Computed values

SnSiO4 (space group P2_1/c, monoclinic)
functional: r2SCAN
volume: 9 Å³/atom

TlGaTi2S6 (space group Pmm2), +0.8% biaxial strain in the (001) plane
functional: PBEsol
remark: doubtful
volume: 23 Å³/atom

Ti4SeS7, sheet
functional: PBEsol
lattice constant a: 6.729 Å
mean distance to the nearest neighbour: 2.408 Å
height between the outermost atoms: 3.043 Å
shortest distance from Se to its first shell of neighbours: 2.548 Å
longest distance from Se to its first shell of neighbours: 2.548 Å

Cd4GeSiO8 (space group I-4, tetragonal)
functional: r2SCAN
hole mass (harmonic mean over directions): 2.051 m_e

TaSbO5 (space group Pm, monoclinic)
functional: LDA
remark: doubtful
mean distance to the nearest neighbour: 1.913 Å
lattice constant b: 3.813 Å
lattice constant c: 6.692 Å
mean distance from the Sb site to its 6 nearest neighbours: 1.968 Å

Ga3Al3PAs5 (space group P3m1, trigonal)
functional: LDA
electron effective mass: 0.08 m_e

wurtzite GaP (space group P63mc), +2.4% uniaxial strain along [11-20]
functional: r2SCAN
remark: without LO-TO splitting
highest zone-center phonon: 372 cm-1
experimental value: unstrained GaP (zinc blende, F-43m): highest zone-centre phonon 367.3 cm⁻¹ (300 K, Raman scattering)

Sr2HfTiO6 (space group Pmm2, orthorhombic)
functional: PBEsol
remark: doubtful
hole mass (harmonic mean over directions): 1.311 m_e